Benchmark for NiPbF6 (R-3)

### Lattice constant a
| source | value | notes |
|---|---|---|
| r2SCAN | 5.105 Å | calculated |
| PBEsol | 5.173 Å | calculated |
| experiment | 5.21 Å | - |

### Lattice constant c
| source | value | notes |
|---|---|---|
| r2SCAN | 14.2 Å | calculated |
| PBEsol | 14.12 Å | calculated |
| experiment | 14 Å | LiSbF6 type, 298 K |

### Volume
| source | value | notes |
|---|---|---|
| PBEsol | 13.64 Å³/atom | calculated |
| r2SCAN+U | 13.42 Å³/atom | calculated |
| HSE06 | 14.45 Å³/atom | calculated |
| optB88-vdW | 13.42 Å³/atom | calculated |
| r2SCAN0 | 13.42 Å³/atom | calculated |
| PBE | 16.1 Å³/atom | calculated |
| r2SCAN | 13.35 Å³/atom | calculated |
| PET-OMat-S (machine-learned potential) | 14.62 Å³/atom | calculated |
| experiment | 13.71 Å³/atom | diffraction |